Computed values

trirutile cobalt tantalate was studied in r2SCAN+D4, with HSE06's ε∞, where its ε(0) equals 30.7. As measured, CoTa2O6 (P42/mnm) has a static permittivity of 29 (ceramic, at microwave frequency). perovskite samarium scandate was studied in revPBE, where its ε(0) equals 29.6. In experiments on it, the static permittivity is 24 (capacitance at room temperature).